{"compound": "ordered Ba0.25Sr1.75ZnS3", "space_group": "Pm", "method": "PET-MAD-S 1.6+D3(BJ) (machine-learned potential)", "bulk elastic modulus [GPa]": 53}
{"compound": "Cd2SSe", "space_group": "P3m1", "system": "Bi substituting for Se, 1 in 9", "method": "HSE06", "remark": "doubtful: the step to a band edge, which was taken from another method's bands, may not hold here", "computed energy gap between occupied and unoccupied states [eV]": 0.380}
{"compound": "θ-alumina", "space_group": "C2/m", "system": "(100) surface, 17.2 Å slab", "measured": "Al2O3 (phase not stated): electron affinity = 1.92 eV", "method": "PBEsol", "E_vac − E_CBM [eV]": 2.53}
{"compound": "β-bismuth monoiodide", "system": "selenium at the iodine position (Se_I) (site 2 of 2), on 1 of 12 sublattice sites", "method": "r2SCAN+D3(BJ)-ATM", "remark": "doubtful", "total spin magnetic moment of the cell [μ_B]": 0.000, "maximum site-projected spin moment [μ_B]": 0.000}
{"compound": "lithium metasilicate", "space_group": "Cmc2_1", "system": "(110) surface, 4.6 Å slab", "method": "r2SCAN+D4", "ionization potential (IP) [eV]": 6.80}
{"compound": "KInS2", "space_group": "R-3m", "system": "neutral F interstitial, 28-atom cell", "method": "PBE", "total spin magnetic moment of the cell [μ_B]": 1, "maximum site-projected spin moment [μ_B]": 0.056}
{"compound": "Ni1 Pd1 Si2", "space_group": "Pmn2_1", "system": "(100) surface, 8.5 Å slab", "method": "PBE", "surface energy per unit area [J/m²]": 1.49}
{"compound": "ordered CuAl0.5Ga0.5O2", "space_group": "P-3m1", "system": "zinc at the copper position (Zn_Cu), on 1 of 8 sublattice sites", "method": "PBE", "substitution energy [eV]": 0.53}
{"compound": "Ge2 Ir1 Ni1 Pd2", "space_group": "P2_1/m", "method": "PBE", "remark": "doubtful", "density of electronic states g(E) within roughly 0.4 eV on either side of the Fermi level [states/eV per atom]": 0.396}
{"compound": "Hf2 Nb1 O8 Zr1", "space_group": "Amm2", "method": "PBEsol", "lattice parameter a [Å]": 3.556, "unit cell dimension b [Å]": 7.112, "lattice constant c [Å]": 10.21}
{"compound": "Cu3 Zn2 Zr1", "space_group": "P-3m1", "method": "SevenNet-0 (machine-learned potential)", "bulk elastic modulus [GPa]": 122}
{"compound": "L10 NiMn", "space_group": "P4/mmm", "system": "(110) surface, 10.2 Å film", "method": "LDA", "magnetization M [μB per atom]": 2.22}
{"compound": "S2 Se4 Sn3", "space_group": "Cm", "method": "PBE+D3(BJ)", "lattice parameter a [Å]": 19.64, "unit cell dimension b [Å]": 3.787, "lattice constant c [Å]": 5.945, "density [g/cm3]": 5.529, "mean distance to the closest neighbouring atom [Å]": 2.655, "conventional unit cell angle β [degrees]": 90.00}
{"compound": "Ge1 Hf1 Ni1 Si1", "space_group": "P2_1/m", "system": "(010) surface, 5.5 Å slab", "method": "r²SCAN", "remark": "doubtful: it includes the strain energy of another functional's geometry", "surface energy per unit area [J/m²]": 1.80}
{"compound": "ordered InSb0.25As0.75", "space_group": "P-43m", "method": "MACE-MPA-0 (machine-learned potential)", "highest Γ-point phonon frequency of the simulation cell [cm^-1]": 198.0, "ΔH_mix relative to InSb (F-43m) and InAs (F-43m) [meV atom⁻¹]": 14.25}
{"compound": "Pt1 S3 Se3 Sn2", "space_group": "Cm", "method": "r2SCAN+rVV10", "volume per atom [A^3/atom]": 23.2}
{"compound": "ScGe", "space_group": "Cmcm", "system": "(001) surface, 16.8 Å film", "method": "LDA", "remark": "doubtful: it includes the strain energy of another functional's geometry", "surface energy per unit area [J/m²]": 1.56}
{"compound": "InBP2", "space_group": "P3m1", "system": "(11-20) surface, 5.4 Å film", "method": "PBEsol", "surface energy per unit area [J/m²]": 0.36}
{"compound": "Be3 Mg1 O4", "space_group": "Cm", "system": "(010) surface, 5.7 Å slab", "method": "PBE", "surface energy per unit area [J/m²]": 0.83}
{"compound": "β-iron monoboride", "system": "(010) surface, 4.4 Å slab", "method": "CHGNet 0.3.0 (machine-learned potential)", "surface energy per unit area [J/m²]": 1.80}
{"compound": "In1 N6 Sc5", "space_group": "C2/m", "method": "HSE03", "computed band gap E_g [eV]": 1.38}
{"compound": "S2 Sn1 Ta1", "space_group": "P6_3/mmc", "system": "selenium at the sulfur position (Se_S), on 1 of 16 sublattice sites", "method": "PBE", "substitution energy [eV]": 0.52}
{"compound": "Ga5P3NAs", "space_group": "Cm", "method": "PBE", "density [g/cm3]": 4.577, "mean distance to the closest neighbouring atom [Å]": 2.237, "lattice parameter a [Å]": 12.58, "unit cell dimension b [Å]": 3.803, "lattice constant c [Å]": 9.284, "conventional unit cell angle β [degrees]": 120.0}
{"compound": "zinc-blende gallium arsenide", "space_group": "F-43m", "measured": "volume = 22.59 Å³/atom (diffraction)", "method": "PBEsol+D3(BJ)", "volume per atom [A^3/atom]": 22.5}
{"compound": "C1 Na2 S1 Sr2", "space_group": "P-6", "system": "chlorine at the sulfur position (Cl_S) (site 2 of 3), on 1 of 6 sublattice sites", "method": "PBE+D3(BJ)", "remark": "doubtful: the moment doesn't fit the electron count, so bands are partly filled on this k-mesh", "total spin magnetic moment of the cell [μ_B]": 0.555, "maximum site-projected spin moment [μ_B]": 0.040}
{"compound": "Ti2CO", "space_group": "R-3m", "method": "LDA", "volume per atom [A^3/atom]": 9.5}
{"compound": "1T-tin diselenide", "space_group": "P-3m1", "system": "free-standing 2D crystal, 3 layers thick", "method": "PBE+D3(BJ)", "cleavage energy [J/m²]": 0.38}
{"compound": "As2 Ga2 In1 P1", "space_group": "P3m1", "system": "(11-20) surface, 6.1 Å slab", "method": "PBEsol", "computed band gap E_g [eV]": 0.35}
{"compound": "ordered HfS0.5SeTe0.5", "space_group": "Pm", "method": "PBE+D3(BJ)", "formation energy per atom [eV per atom]": -1.28}
{"compound": "Pt3 S2 Se4", "space_group": "P-3m1", "system": "bismuth at the platinum position (Bi_Pt) (next to 6 Se), on 1 of 12 sublattice sites", "method": "PBE+D3(BJ)", "density of electronic states g(E) within roughly 0.4 eV on either side of the Fermi level [states/eV per atom]": 0.234}
{"compound": "nickel phosphorus trisulfide", "space_group": "C2/m", "measured": "band gap = 1.8 eV (monoclinic layered, single crystal, spectroscopic ellipsometry), ordered moment = 1.05 μB (monoclinic layered honeycomb, for Ni, quoted from earlier experiment)", "method": "HSEsol", "computed widest gap in the density of states around E_F [eV]": 2.631, "computed energy gap between occupied and unoccupied states [eV]": 2.631, "maximum site-projected spin moment [μ_B]": 1.534}
{"compound": "LiGaS2", "space_group": "P-3m1", "method": "PBEsol", "bulk elastic modulus [GPa]": 64}